First-principles data

* VNi7Ge2 (I4/mmm), at 6 GPa: DFT (r2SCAN) V/N 11.9 A^3/atom
* Ti4CoAl3 (Cm, no. 8), (001)-plane biaxial strain: -0.5%: hybrid DFT (HSE06) V/N 15.2 A^3/atom
* Zr3Ta5N8 (Amm2): hybrid DFT (HSE06) V/N 10.9 A^3/atom
* C8H2F4O4 (C2/m, no. 12), at 4.5 GPa: r2SCAN+D4 V/N 9.7 A^3/atom
* BTO (Amm2, no. 38): SevenNet-l3i5 (machine-learned potential) V/N 13.6 A^3/atom; vs observed: volume 12.87 Å³/atom (diffraction)
* indium monoselenide (P41212, no. 92): hybrid DFT (HSE06) V/N 37.2 A^3/atom
* AuGaTe2 (I-42d, no. 122): DFT (LDA) V/N 28.6 A^3/atom
* K2Ru4As3P (Amm2, no. 38): DFT-PBEsol V/N 20.4 A^3/atom